Simulation summary

Task: estimate the hybrid DFT (HSE06) result for the (0001) surface of Ti3AsSe3 [P63/m] (8.8 Å film).
Answer: work function Φ 4.44 eV

Task: estimate the DFT-PBEsol result for a (100)-oriented slab of Co3 Fe1 Sc4 (about 9 Å thick ({110} on the underlying cubic axes), with Ir for the outermost Co).
Answer: work function Φ 4.21 eV

Q: What does DFT (LDA) give for the (101) face of Ga6 Y1 [P4/nbm, no. 125] (11.6 Å film)?
A: The work function Φ is 4.30 eV.

Q: What does hybrid DFT (HSE06) give for the (100) face of Au2 Ca2 Zn1 [P4/mbm, no. 127] (3.7 Å film)?
A: The work function Φ is 2.86 eV.

Task: estimate the hybrid DFT (HSE06) result for the (10-10) face of Mg5 Y1 [R32, no. 155] (6.4 Å film).
Answer: work function Φ 3.59 eV

Task: estimate the SG4 result for the (001) surface of NbNiAs [Pnma] (7.2 Å film).
Answer: work function Φ 3.80 eV

Task: estimate the DFT-PBEsol result for the (100) face of cherepanovite (rhodium monoarsenide) (11.2 Å film).
Answer: work function Φ 4.94 eV

Task: estimate the DFT (r2SCAN) result for the (10-10) surface of Fe [P6/mmm] (7.8 Å film) (remark: doubtful).
Answer: work function Φ 4.10 eV
Experimentally, Fe (Im-3m) has a work function of 4.81 eV.

Q: What does DFT-PBEsol give for the (100) surface of CeRu4Sn6 [I-42m] (10.3 Å film)?
A: The work function Φ is 4.28 eV.

Q: What does optB88-vdW give for a two-dimensional structure of RuS (ruthenium monosulfide) [P4/nmm, no. 129] (1 layer)?
A: The work function Φ is 4.95 eV.

Task: estimate the hybrid DFT (HSE06) result for the (10-10) surface of Ru5Co [R32] (8.0 Å film).
Answer: work function Φ 4.30 eV

Q: What does r2SCAN+rVV10 give for the (100) face of C1 S5 Y5 [C2/m, no. 12] (5.7 Å film)?
A: The work function Φ is 3.26 eV.

Q: What does DFT-PBEsol give for the (110) surface of IrPdSi2 [Pmc21] (9.0 Å film)?
A: The work function Φ is 4.60 eV.

Q: What does hybrid DFT (HSE06) give for the (100) face of Ge1 Hf1 Mo1 [Pnma, no. 62] (13.9 Å film)?
A: The work function Φ is 3.11 eV.

Task: estimate the r2SCAN+SOC result for the (110) surface of ScZrRuGa [P4mm] (6.9 Å film).
Answer: work function Φ 4.16 eV

Q: What does DFT-PBEsol give for the (001) face of Al6 Co3 Ni2 Rh1 [C2/m, no. 12] (18.3 Å film)?
A: The work function Φ is 4.95 eV.

Q: What does DFT-PBEsol give for a (110)-oriented slab of Rh8 Ti1 (about 11 Å thick ({100} on the underlying cubic axes))?
A: The work function Φ is 4.97 eV.

Task: estimate the DFT (r2SCAN) result for a (001)-oriented slab of Au3 Pd4 (about 10 Å thick ({110} on the underlying cubic axes), with Ag for the outermost Pd).
Answer: work function Φ 4.08 eV

Task: estimate the DFT-PBEsol result for the (001) face of C5 Ta1 Ti4 [I4/m, no. 87] (8.7 Å film).
Answer: work function Φ 4.20 eV

Task: estimate the DFT-PBEsol result for a (110)-oriented slab of Ag1 Cu3 (about 8 Å thick ({100} on the underlying cubic axes), with Rh for the outermost Ag).
Answer: work function Φ 4.83 eV

Q: What does hybrid DFT (HSE06) give for the (010) face of Al1 Zn1 Zr2 [Amm2, no. 38] (10.1 Å film)?
A: The work function Φ is 3.27 eV.

Q: What does WC give for the (11-20) face of Cr1 F6 Tl2 [P-3m1, no. 164] (8.7 Å film)?
A: The work function Φ is 5.89 eV.

Task: estimate the MS0 result for a (100) film of LaAgAsF (about 8 Å thick (on the ordered crystal's own axes)).
Answer: work function Φ 3.58 eV

Q: What does DFT-PBEsol give for the (100) face of Al2 Pt5 Y1 [I4/mmm, no. 139] (4.1 Å film)?
A: The work function Φ is 4.42 eV.

Q: What does r2SCAN+SOC give for the (110) face of C4 Hf5 N1 [I4/m, no. 87] (10.3 Å film) (remark: doubtful)?
A: The work function Φ is 3.38 eV.

Task: estimate the SCAN+rVV10 result for the (100) face of O3 Ti1 W1 [C2/m, no. 12] (5.2 Å film).
Answer: work function Φ 4.75 eV

Task: estimate the hybrid DFT (HSE06) result for a (001)-oriented slab of Ir1 Pt1 (about 8 Å thick).
Answer: work function Φ 5.77 eV

Task: estimate the hybrid DFT (HSE06) result for the (001) surface of Sc3Se2S [Immm] (5.7 Å film).
Answer: work function Φ 2.97 eV

Task: estimate the hybrid DFT (HSE06) result for the (001) face of Ge1 Hf1 Nb2 [Cmcm, no. 63] (8.1 Å film).
Answer: work function Φ 4.18 eV

Q: What does DFT (r2SCAN) give for the (001) surface of FeAs4 [C2/m] (9.3 Å film)?
A: The work function Φ is 4.99 eV.

Task: estimate the HISS result for the (110) face of Ag3 Y4 Zn1 [P4/mmm, no. 123] (5.0 Å film).
Answer: work function Φ 3.35 eV

Task: estimate the hybrid DFT (HSE06) result for the (11-20) face of Y₂C (diyttrium carbide) [P-3m1, no. 164] (8.9 Å film).
Answer: work function Φ 2.84 eV
In experiments on Y2C (R-3m), the work function is 2.9 eV (polycrystal, photoelectron spectroscopy).